Crystal, Symmetry, System, Method, Result, experiment
ZrMo3S8, Pmm2, -, PBE+D3(BJ), lattice constant a 3.227 Å; lattice constant b 11.95 Å; lattice constant c 5.634 Å; density 4.858 g/cm³; mean distance to the nearest neighbour 2.423 Å; shortest distance from Zr to its first shell of neighbours 2.490 Å, -
Hf3Ir, P6_3/mmc, at 5 gigapascals, PBEsol, lattice constant a 5.869 Å; lattice constant c 4.934 Å; density 16.42 g/cm³; mean distance to the nearest neighbour 2.854 Å; mean distance from the Ir site to its 12 nearest neighbours 2.947 Å, -
HgPbO3, R32, -, r2SCAN, lattice constant a 5.842 Å; lattice constant c 14.87 Å; density 10.33 g/cm³; mean distance to the nearest neighbour 2.212 Å; shortest distance from Hg to its first shell of neighbours 2.259 Å; longest distance from Hg to its first shell of neighbours 2.259 Å, -
WMoS4, Pm, -1.2% biaxial strain in the (001) plane, PBE+D3(BJ), lattice constant a 5.616 Å; lattice constant b 3.147 Å; lattice constant c 11.89 Å; density 6.489 g/cm³; mean distance to the nearest neighbour 2.404 Å; shortest distance from W to its first shell of neighbours 2.383 Å, -
CoGeH3, Cmcm, at 4 GPa, rVV10, lattice constant a 3.139 Å; lattice constant b 12.45 Å; lattice constant c 4.450 Å; density 5.141 g/cm³; mean distance to the nearest neighbour 1.432 Å; mean distance from the Ge site to its 15 nearest neighbours 2.600 Å, -
Ni4SnO8, R-3m, -, PBE+U, lattice constant a 5.809 Å; lattice constant c 15.07 Å, -
marcasite-type RuAs2, Pnnm, -, PBEsol, lattice constant a 5.432 Å; lattice constant b 6.171 Å; lattice constant c 2.966 Å; density 8.381 g/cm³; mean distance to the nearest neighbour 2.435 Å, "a = 5.41, b = 6.17 Å (on the paper's own axes), density = 8.364 g/cm³ (loellingite, 298 K)"
Tl2HCl, P4/mbm, -, PBE, lattice constant a 7.524 Å; lattice constant c 3.644 Å; density 7.168 g/cm³; mean distance to the nearest neighbour 2.766 Å, -